Compound & Symmetry & System & experiment & Theory & Cell volume per atom [Å^3/atom] \\
\hline
orthorhombic TaPt$_2$ & Immm, #71 & under 6 GPa & TaPt2 (Cmcm) at ambient pressure: volume = 15.90 Å³/atom (diffraction) & r2SCAN+SOC & 15 \\
trigonal CaAl$_2$SiSn & P3m1, #156 & - & - & HSE06 hybrid DFT & 24 \\
orthorhombic W$_5$Ag & Cmmm, #65 & (001) in-plane biaxial strain of -2% & - & HISS & 16 \\
NbAgCo3Ni & R3m & - & - & CHGNet 0.3.0 (machine-learned potential) & 13 \\
1T-stannic selenide & P$\bar{3}$m1, #164 & - & volume = 25.73 Å³/atom (diffraction) & DFT-LDA & 25 \\
InGeSbTe3 & P3m1 & - & - & DFT (PBEsol) & 29 \\
orthorhombic Ca$_2$Rh$_2$Hg & Immm, #71 & - & - & DFT (PBEsol) & 21 \\
orthorhombic CdBe$_4$S$_2$Se$_3$ & Imm2, #44 & -1.5% strain applied along the [010] axis & - & r2SCAN meta-GGA & 18 \\
cubic Pd$_7$In & Fm$\bar{3}$m, #225 & - & - & DFT (PBEsol) & 15 \\
NbIr2 & I4/mmm & - & - & DFT (PBEsol) & 16 \\
monoclinic BaN$_2$ (barium diazenide) & C2/c, #15 & - & volume = 18.37 Å³/atom (295 K, diffraction) & PET-MAD-S 1.6 (machine-learned potential) & 18 \\
As2EuIO4 & #123 & - & - & HSE06 hybrid DFT & 16 \\
orthorhombic Ti$_6$HfTa$_2$In$_3$ & Cmmm, #65 & - & - & PET-OMat-S (machine-learned potential) & 19 \\
Mg3HgSe4 & P-43m & +0.8% biaxial strain in the (111) plane & - & PET-MAD-S 1.6 (machine-learned potential) & 27 \\
orthorhombic Ru$_2$ZrN & Cmmm, #65 & - & - & MACE-MPA-0 (machine-learned potential) & 14 \\
tetragonal Sc$_4$PS$_4$ & I4/m, #87 & - & - & SevenNet-0 (machine-learned potential) & 20 \\
rhombohedral B$_4$PAs$_2$Sb & R3m, #160 & (11$\bar{2}$0) in-plane biaxial strain of +1% & - & r2SCAN meta-GGA & 14 \\
cubic ordered MgS$_{0.25}$Se$_{0.75}$ & Pm$\bar{3}$m, #221 & under 6 GPa & - & PET-OMAD-S (machine-learned potential) & 18 \\
Al4GeSb2Te & I-42m & - & - & MS0 & 28 \\
tetragonal Zr$_4$PtCu & I422, #97 & - & - & r2SCAN meta-GGA & 20 \\
Zr2TaC2N & I4/mmm & - & - & MACE-MPA-0 (machine-learned potential) & 12 \\
orthorhombic InCl (indium monochloride) & Cmcm, #63 & - & InCl (P213): volume = 29.56 Å³/atom (diffraction) & DFT (PBEsol) & 28 \\
monoclinic Ba$_4$Au$_2$AsP & P2/m, #10 & - & - & PET-MAD-S 1.6 (machine-learned potential) & 37 \\
trigonal Sn$_3$C & P$\bar{3}$m1, #164 & - & - & PET-OMAD-S (machine-learned potential) & 23 \\